Simulation summary

Formula; Symmetry; Case; observed; Functional; Remark; Result
rhombohedral KNbO3; -; (11-20) biaxial strain, ε = +2%; unstrained KNbO3 (Amm2): static permittivity 1000 (single crystal, component paired with r42); r²SCAN; -; static permittivity 25
Ca2Al2In; Immm, orthorhombic; -; -; HSEsol; -; density of states within about 0.2 eV of the Fermi level 0.517 states/eV per atom
La4CuZn; P4/mmm, tetragonal; -; -; PET-OMAD-S (machine-learned potential); doubtful: it relaxed to a cell whose proportions differ from the given one's by over 8%; lowest optical phonon at the zone centre (negative if imaginary) 36.28 cm⁻¹
tetragonal perovskite SrRuO3; I4/mcm, tetragonal; uniaxial [001] strain of +1%; unstrained SrRuO3 (orthorhombic distorted perovskite (GdFeO3 type), Pnma): saturation moment per atom 0.28 μB (high-field magnetization); AM05; -; net moment 0.3 μB per atom